Computed values

crystal, symmetry, system, method, remark, result, experiment
Hg2ZnCdTe4, I-42m, -, PET-OMat-S (machine-learned potential), -, bulk modulus 35 GPa, -
trigonal AsBrV, P3m1, -, PBE+D3(BJ), -, volume 19.4 Å³/atom, -
tetragonal Ba4FeO12Ta2Ti, I4/mmm, -, SevenNet-0 (machine-learned potential), -, transverse speed of sound in a polycrystal 3.106 km/s; elastic Debye temperature 426.7 K, -
rhombohedral Sb, -, "neutral lattice vacancy, 32-atom host supercell", DFT (PBE), -, density of states within about 0.4 eV of the Fermi level 0.348 states/eV per atom, -
WMoS3Te, P3m1, "Sb substituting for Te, 1 in 4", DFT (PBE), doubtful: it includes the strain energy of another functional's geometry, substitution energy 0.88 eV, -
monoclinic ordered In0.25Ga0.25Al0.5N, Pm, "Hg at the Ga position, on 1 of 4 sublattice sites", SCAN, -, net spin moment of the cell 1 μB; largest spin moment on one atom 0.320 μB, -
orthorhombic CHf2Si (100) surface, Pmn2_1, film 4.8 angstroms in thickness, PET-OMat-S (machine-learned potential), -, surface energy 2.15 J/m2, -
rhombohedral F3Ga, R-3c, "neutral Ga self-interstitial, 32-atom host supercell", DFT (PBE), -, calculated widest gap near the Fermi level 3.288 eV; calculated gap between filled and empty levels 0.000 eV, undoped F3Ga (R-3c): band gap 9.8 eV
VRuSi, F-43m, -, DFT (PBEsol), -, lattice constant a 5.659 Å; density 6.600 g/cm³; mean distance to the nearest neighbour 2.450 Å; shortest distance between two atoms 2.450 Å, -
cubic FeH6Sr2, Fm-3m, "neutral missing H atom, 36-atom supercell, referenced to the pure elements", DFT (PBE), -, formation energy 1.49 eV, -
trigonal ordered Hg0.5Zn0.5Se, P3m1, -, Stillinger-Weber (force field), -, shear modulus (Hill average) 22.50 GPa; Young's modulus (Hill average) 59.87 GPa; elastic constant C11 100.4 GPa; elastic constant C12 47.18 GPa; elastic constant C13 38.57 GPa; elastic constant C33 84.48 GPa, -
monoclinic AlSe, C2/m, "ultrathin sheet, 4L", HSE06@PBE, -, ionization potential 5.28 eV, -
trigonal CuPtSn2 (11-20) surface, P-3m1, film 8.2 angstroms in thickness, MACE-MPA-0 (machine-learned potential), -, surface energy 0.80 J/m2, -
tetragonal CdCl2I2Rb2, I4/mmm, -, DFT (PBEsol), -, formation energy -1.49 eV/atom, -
orthorhombic ordered Mg0.6Cd0.4O (010) surface, Immm, film 8.9 angstroms in thickness, DFT (PBEsol), -, ionization potential 5.10 eV, -
orthorhombic SiSr2 (010) surface, Pnma, film 10.3 angstroms in thickness, DFT (PBEsol), doubtful: the gap is so narrow that the bands may be crossed or inverted, calculated band gap 0.11 eV, -
Sb4S3Se3, P21/m, -, PBE+D3(BJ), -, calculated widest gap near the Fermi level 0.776 eV; calculated gap between filled and empty levels 0.776 eV, "Sb4S3Se3 (alloy, Pnma): band gap 1.33 eV (nanostructure, optical absorption)"
hexagonal HfSe (11-20) surface, P-6m2, film 8.7 angstroms in thickness, r2SCAN meta-GGA, -, density of states within about 0.2 eV of the Fermi level 0.502 states/eV per atom, -
Cd3Zn2S3Se2, R3m, -, Stillinger-Weber (force field), -, lowest optical phonon at the zone centre (negative if imaginary) 47.73 cm⁻¹, -
cubic GaLa3 (111) surface, Pm-3m, film 14.3 angstroms in thickness, DFT (PBE), -, mean distance to the nearest neighbour 3.324 Å; distance between the film's outermost nuclei 11.44 Å; shortest distance between two atoms 3.253 Å, -
ZnSiPAs, Cc, "(010) surface, 11.6 Å film", AM05, -, electron affinity 4.39 eV, -
orthorhombic MoSi6W2 (001) surface, Immm, film 14.5 angstroms in thickness, DFT (PBE), -, mean distance to the nearest neighbour 2.586 Å; distance between the film's outermost nuclei 12.84 Å; shortest distance between two atoms 2.531 Å, -
hexagonal Al2BaP2, P6_3/mmc, -, DFT-LDA, -, density of states within about 0.4 eV of the Fermi level 0.120 states/eV per atom, -
YLuCl6, C2, -, PET-OMAD-S+D3(BJ) (machine-learned potential), -, bulk modulus 12 GPa, -